Computed values

At the AFQMC on the volume (with the RPA's size correction) level, Al3VO7 (R3m) shows a volume from auxiliary-field quantum Monte Carlo of 11.03 A^3/atom, an auxiliary-field quantum Monte Carlo correction to the volume of 0.9 % and a bulk modulus from auxiliary-field quantum Monte Carlo of 161 GPa. According to AFQMC on the volume (with the RPA's size correction), Ac2MgTiO6 (R-3) has a volume from auxiliary-field quantum Monte Carlo of 12.64 A^3/atom, an auxiliary-field quantum Monte Carlo correction to the volume of -0.4 % and a bulk modulus from auxiliary-field quantum Monte Carlo of 159 GPa. According to AFQMC on the volume (with the RPA's size correction and r2SCAN's curve), BiThPaO6 (Imm2) has a volume from auxiliary-field quantum Monte Carlo of 13.99 A^3/atom and a bulk modulus from auxiliary-field quantum Monte Carlo of 193 GPa. At the AFQMC on the volume (with the RPA's size correction and r2SCAN's curve) level, alpha-PbO2-type germanium dioxide shows a volume from auxiliary-field quantum Monte Carlo of 9.14 A^3/atom and a bulk modulus from auxiliary-field quantum Monte Carlo of 251 GPa. As measured, it has a bulk modulus of 256 GPa (powder, diamond-anvil X-ray diffraction). As measured, GeO2 (P42/mnm) has a volume of 9.21 Å³/atom (diffraction). According to AFQMC on the volume (with the RPA's size correction), AcAlNaNbO6 (R3) has a volume from auxiliary-field quantum Monte Carlo of 11.79 A^3/atom, an auxiliary-field quantum Monte Carlo correction to the volume of 0.0 % and a bulk modulus from auxiliary-field quantum Monte Carlo of 188 GPa. According to AFQMC on the volume (with the RPA's size correction), NaPF6 (Fm-3m) has a volume from auxiliary-field quantum Monte Carlo of 14.76 A^3/atom and an auxiliary-field quantum Monte Carlo correction to the volume of 1.1 %. In the lab, it shows a volume of 13.79 Å³/atom (diffraction). At the AFQMC on the volume (with the RPA's size correction) level, half-Heusler BiLiMg shows a volume from auxiliary-field quantum Monte Carlo of 25.42 A^3/atom, an auxiliary-field quantum Monte Carlo correction to the volume of -0.9 % and a bulk modulus from auxiliary-field quantum Monte Carlo of 37 GPa.